Computed values

We ran DFT-r2SCAN on LaIrRhSb$_{2}$ (P4/nmm, tetragonal) and found that its density of states within about 0.2 eV of the Fermi level is 0.720 states/eV per atom.
We ran PET-OMAD-S (machine-learned potential) on ordered Mg$_{0.25}$Cd$_{0.5}$Zn$_{0.25}$Te$_{0.75}$S$_{0.25}$ (Cm, monoclinic) and found that its transverse speed of sound in a polycrystal is 1.713 km/s and its elastic Debye temperature is 185.1 K.
When Nb substituting for V in D022 VPd3 (I4/mmm) (1 in 8) is calculated with DFT-HSE06 (remark: doubtful: it includes the strain energy of another functional's geometry), the substitution energy is -1.4 eV.
In the lab, undoped Sr2CuInO3S (P4/nmm) shows a band gap of 2.29 eV (powder, diffuse reflectance). We ran DD-r2SCANH on K substituting for Sr (4-fold site) in Sr2CuInO3S (P4/nmm) (1 in 8) and found that its computed widest gap near the Fermi level is 2.161 eV and its computed gap between filled and empty levels is 0.000 eV.
We ran r2SCAN+SOC on ZrTa$_{2}$Al$_{4}$ (I4/mmm, tetragonal) and found that its density of states within about 0.4 eV of the Fermi level is 0.368 states/eV per atom.
When KIrS$_{2}$ (R-3m, rhombohedral) is calculated with optB86b-vdW, the mean electron effective mass is 0.40 m_e.
When a (010) slab of AgZnGaTe$_{3}$ (Cm, monoclinic) (film thickness 6.5 Å) is calculated with mTASK, the electron affinity is 3.3 eV.
We ran DFT-HSE06 on a (010) slab of Co$_{2}$Pt$_{2}$NiAl (C2/m, monoclinic) (film thickness 7.4 Å) and found that its computed band gap is 0.0 eV.
When ordered Mg$_{0.5}$Cd$_{0.5}$S$_{0.5}$Se$_{0.5}$ (P3m1, trigonal) is calculated with DFT-HSE06, the computed widest gap near the Fermi level is 2.225 eV and the computed gap between filled and empty levels is 2.225 eV.
When ordered W$_{0.5}$Mo$_{0.5}$S$_{2}$ (Pc, monoclinic) is calculated with HSE06+D3, the lattice constant a is 6.525 Å, the lattice constant b is 6.284 Å, the lattice constant c is 5.442 Å, the density is 6.324 g/cm³, the mean distance to the nearest neighbour is 2.384 Å and the β of the conventional cell is 106.2 °.
We ran SevenNet-0 (machine-learned potential) on the (100) surface of EuIn2Ir4Ge4 (I-42m) (10.4 Å film) and found that its surface energy is 1.0 J/m2.
When a (11-20) slab of PdNi$_{5}$ (P-6m2, hexagonal) (film thickness 3.8 Å) is calculated with N12, the density of states within about 0.2 eV of the Fermi level is 1.417 states/eV per atom, the spin polarisation near the Fermi level is -72.06 % and the largest spin moment on one atom is 0.771 μB.
When Au replacing Ag in Ag$_{4}$Al (C2/m, monoclinic) (1 out of 24) is calculated with vdW-DF, the density of states within about 0.4 eV of the Fermi level is 0.271 states/eV per atom.
We ran DFT (LDA) on Al substituting for In (site 2 of 2) in In4Ga2P3Sb3 (P1) (1 in 8) and found that its computed gap between filled and empty levels is 0.135 eV.
When the (10-11) surface of FeNi6 (R-3) (4.1 Å film) is calculated with DFT-PBEsol, the density of states within about 0.2 eV of the Fermi level is 1.422 states/eV per atom and the largest spin moment on one atom is 2.837 μB.
We ran DFT-r2SCAN on Pd replacing Ni (site 3 of 3) in ScNi$_{7}$ (P-6m2, hexagonal) (1 out of 21) and found that its density of states within about 0.4 eV of the Fermi level is 1.066 states/eV per atom, its spin polarisation near the Fermi level is -67.00 %, its net spin moment of the cell is 10.1 μB and its largest spin moment on one atom is 0.751 μB.
When a neutral Ti antisite on the Nb site (next to 2 Cu, 8 Nb and 4 Ti) in TiNb$_{2}$Cu (P4mm, tetragonal) (32 atoms per supercell, pure elements as reference) is calculated with r2SCAN+SOC (remark: doubtful: it includes the strain energy of another functional's geometry), the formation energy is 0.2 eV.
When MgAu$_{8}$Ga$_{2}$ (C2/m, monoclinic) is calculated with DFT-PBEsol (remark: without LO-TO splitting), the highest zone-center phonon frequency is 258 cm-1.
We ran DFT-r2SCAN on a neutral F interstitial defect in ordered Hg$_{0.25}$Zn$_{0.75}$Te (Pmm2, orthorhombic) (32 atoms per supercell, pure elements as reference) and found that its formation energy is -2.0 eV.
When a (110) slab of Rh$_{3}$Ni (Pmmm, orthorhombic) (film thickness 6.5 Å) is calculated with DFT (LDA) (remark: doubtful), the work function is 5.3 eV.
We ran DFT-HSE06 on Ni replacing Cu in LaCuZnGa$_{2}$ (I-4m2, tetragonal) (1 out of 5) and found that its density of states within about 0.4 eV of the Fermi level is 0.371 states/eV per atom.
We ran DFT-r2SCAN on a neutral missing Rh atom in Ba$_{2}$Rh (P-3m1, trigonal) (27-site supercell) and found that its mean outward shift of the defect site's first shell of neighbours is 0.141 Å and its largest shift of a host atom is 0.146 Å.
When a (100) film of NbIr2Cu (about 8 Å thick ({110} on the underlying tetragonal axes), with Pd for the outermost Cu) is calculated with DFT-PBEsol, the mean distance to the nearest neighbour is 2.630 Å, the height between the outermost atoms is 6.082 Å and the distance from a replaced site to the nearest atom of the rest of the film is 2.753 Å.
When a neutral missing As atom (next to 2 Al and 2 In) in ordered In$_{0.75}$Al$_{0.25}$As$_{0.5}$Sb$_{0.5}$ (Pmm2, orthorhombic) (32 atoms per supercell, pure elements as reference) is calculated with PET-OMat-S (machine-learned potential), the formation energy is 2.7 eV.
When Mo substituting for Ge (next to 3 Co and 6 Ti) in TiCoGe (P31m) (1 in 9) is calculated with DFT-r2SCAN (remark: doubtful: the reference from which the result counts may be unsound), the substitution energy is 3.2 eV.
Experimentally, Ba2BiTaO6 (R-3) has a band gap of 3.2 eV (film, 40 nm, optical absorption). We ran DD-r2SCANH on monoclinic Ba$_{2}$BiTaO$_{6}$ and found that its computed widest gap near the Fermi level is 4.127 eV and its computed gap between filled and empty levels is 4.127 eV.
We ran DFT-PBEsol on vanadium replacing Ta (site 1 of 2) in 4Hb-tantalum disulfide (P6$_{3}$/mmc, hexagonal) (1 out of 12) (remark: doubtful: it includes the strain energy of another functional's geometry) and found that its substitution energy is 0.5 eV.
When a neutral Ga-on-In antisite in InGaAsSb (P-4m2) (32-atom cell, from the pure elements) is calculated with DFT-r2SCAN, the formation energy is 0.0 eV.
When Ag$_{6}$Cu$_{3}$AlIn$_{2}$ (C2/m, monoclinic) is calculated with DFT-HSE06, the computed band gap is 0.0 eV.
When Ir$_{3}$Rh$_{5}$ (P4/mmm, tetragonal) is calculated with DFT-PBEsol, the elastic constant C33 is 526.8 GPa, the elastic constant C44 is 234.3 GPa, the Poisson's ratio (Hill average) is 0.246, the longitudinal speed of sound in a polycrystal is 6.004 km/s, the transverse speed of sound in a polycrystal is 3.484 km/s and the elastic Debye temperature is 480.9 K.
We ran rMS-RPBEl on a (101) slab of B11 TiAg (film thickness 13.5 Å) (remark: doubtful: it includes the strain energy of another functional's geometry) and found that its surface energy is 1.7 J/m2.
We ran DFT (LDA) on a neutral missing I atom (next to 1 Bi, 8 I, 4 O and 4 Y) in YBiO$_{2}$I$_{2}$ (P4mm, tetragonal) (24-site supercell) (remark: doubtful) and found that its net spin moment of the cell is 0.310 μB and its largest spin moment on one atom is 0.031 μB.